{"formula": "K₃Cr₂P₃S₁₂", "sg": "P2₁/c", "xc": "BEEF-vdW", "remark": "it relaxed far from the starting structure; in its own antiferromagnetic order", "net spin moment [Bohr magnetons per atom]": 0.00}
{"formula": "EuIr₂Si₂", "sg": "I4/mmm", "xc": "revPBE+D3", "remark": "in its own antiferromagnetic order", "net spin moment [Bohr magnetons per atom]": 0.00}
{"formula": "HoFeO₃", "sg": "Pnma", "xc": "PBE0", "remark": "in its own antiferromagnetic order; 4f moments left out", "net spin moment [Bohr magnetons per atom]": 0.00, "lab value": "saturation moment per atom 0.0082 μB (orthoferrite, in a saturating field, weak ferromagnetic moment of canted antiferromagnet)"}
{"formula": "MgCu2-type ZrFe₂", "xc": "r2SCAN+D4", "net spin moment [Bohr magnetons per atom]": 1.18, "lab value": "net moment 1.15 μB/atom (at 4.2 K, from the saturation magnetisation, on a single crystal)"}
{"formula": "C14 YOs2", "sg": "P63/mmc", "xc": "r2SCAN+D4", "net spin moment [Bohr magnetons per atom]": 0.00}
{"formula": "O'3-NaNiO₂", "xc": "vdW-DF3-opt2", "net spin moment [Bohr magnetons per atom]": 0.25}
{"formula": "Ti₂Ga", "sg": "P6₃/mmc", "xc": "DFT-PBE", "net spin moment [Bohr magnetons per atom]": 0.00}
{"formula": "hcp Tb", "sg": "P6₃/mmc", "xc": "RPBE", "remark": "4f moments left out", "net spin moment [Bohr magnetons per atom]": 0.00, "lab value": "saturation moment per atom 9.34 μB (magnetization)"}